Calculated properties

Na3BaCa2P2Sb [Amm2] was studied in r²SCAN+D4, where its mean electron effective mass equals 0.49 m_e.
SrAu [No. 166] was studied in PET-MAD-S 1.6 (machine-learned potential), where its bulk modulus equals 33 GPa.
antifluorite magnesium silicide (at 3 gigapascals) was studied in HSE06, where its calculated band gap equals 0.53 eV. In experiments on Mg2Si (cubic, Fm-3m) at ambient pressure, the band gap is 0.77 eV.
Within r²SCAN, PbCdSn2Se4 [P2/m] (+1.6% biaxial strain in the (001) plane) (remark: without LO-TO splitting) is found to have a highest zone-center phonon frequency of 151 cm-1.
ordered V3Ge0.5Sn0.5 [No. 200] was studied in LDA (remark: doubtful: it includes the strain energy of another functional's geometry), where its formation energy equals -0.21 eV/atom.
Within r²SCAN, CaMg3Se4 [No. 8] is found to have a density of 3.137 g/cm³, a mean distance to the nearest neighbour of 2.599 Å, a lattice constant a of 15.77 Å, a lattice constant b of 4.326 Å, a lattice constant c of 7.568 Å and a β of the conventional cell of 118.4 °.
NbNiGe [No. 129] was studied in r²SCAN, where its resistivity from phonons at 300 K (in the basal plane) equals 51.09 μΩ cm, its resistivity from phonons at 300 K (along c) equals 19.65 μΩ cm, its electron-phonon coupling constant λ equals 0.399 and its electrons' mean free path at 300 K equals 4.017 nm.
Within GGA-PBEsol, GaSbO4 [C2/m] is found to have a static dielectric constant of 13.3.
Within SCAN, Ga2AsSb [P-4m2] (+0.75% biaxial strain in the (001) plane) (remark: doubtful: the gap is so narrow that the bands may be crossed or inverted) is found to have a calculated band gap of 0.09 eV. As measured, unstrained GaAs0.5Sb0.5 (alloy, F-43m) has a band gap of 0.81 eV.
Within r²SCAN, TaW3CN3 [Pmm2] (on the lattice of VW3CN3) is found to have a density of states within about 0.2 eV of the Fermi level of 0.342 states/eV per atom.
Within PBEsol+SOC, TiCo3Al2 [No. 123] is found to have a net magnetic moment of 0.07 μB/atom.
Within HSE06, wurtzite boron nitride (-1.5% uniaxial deformation along [11-20]) is found to have a calculated smallest direct gap of 9.891 eV. Experiment gives BN (hexagonal (layered), P63/mmc) a smallest direct gap of 6.42 eV (film, 300 K, photocurrent excitation spectroscopy).
ZrAuIn [No. 194] was studied in rSCAN, where its density of states within about 0.2 eV of the Fermi level equals 0.341 states/eV per atom.
Within SG4, TiRu [No. 65] is found to have a density of states within about 0.4 eV of the Fermi level of 0.852 states/eV per atom, a Drude plasma energy (mean over directions) of 6.905 eV and a resistivity times mean free path, ρλ (mean over directions) of 6.499 10⁻¹⁶ Ω m².
RuNi2Cu [No. 187] was studied in GGA-PBEsol (remark: without LO-TO splitting), where its highest zone-center phonon frequency equals 289 cm-1.
In2Sb2S3Se3 [R3m] (-1% biaxial strain in the (0001) plane) was studied in PET-OMat-S+D3(BJ) (machine-learned potential), where its energy relative to the unstrained cell equals 1.729 meV/atom and its mean in-plane stress, positive in tension equals -1.117 GPa.
Within PBEsol on HSE06 bands+SOC, half-Heusler NbIrGe [No. 216] (+1.5% uniaxial deformation along [111]) is found to have an electron mobility at 300 K (mean over directions) of 681.2 cm²/(V s), an electron mobility at 300 K (along the stress) of 697.1 cm²/(V s), an electron mobility at 300 K (across the stress, on average) of 673.2 cm²/(V s), a hole mobility at 300 K (mean over directions) of 129.0 cm²/(V s), a hole mobility at 300 K (along the stress) of 105.1 cm²/(V s) and a hole mobility at 300 K (across the stress, on average) of 140.9 cm²/(V s).
ZnHfO3 [R3c] (+1.5% uniaxial strain along [1-100]) was studied in GGA-PBEsol, where its volume equals 11.5 Å³/atom.
Within r²SCAN, InGa5BP7 [No. 160] (remark: without LO-TO splitting) is found to have a highest zone-center phonon frequency of 720 cm-1.
Within r²SCAN, B2AsSb [R3m] (+1.5% uniaxial strain along [1-100]) is found to have a mean transverse strain of -0.201 %.
Within r²SCAN, ScGaN2 [Cm] (+2% uniaxial strain along [010]) is found to have a lowest optical phonon at the zone centre (negative if imaginary) of 135.9 cm⁻¹.
WCo2Ni [No. 123] was studied in HSE06, where its volume equals 11.2 Å³/atom.
Within HSE06, HfTi2Hg3 [P4/mmm] is found to have a formation energy of -0.02 eV/atom.
RhPdAs [P4/nmm] was studied in GGA-PBEsol, where its bulk modulus equals 182 GPa.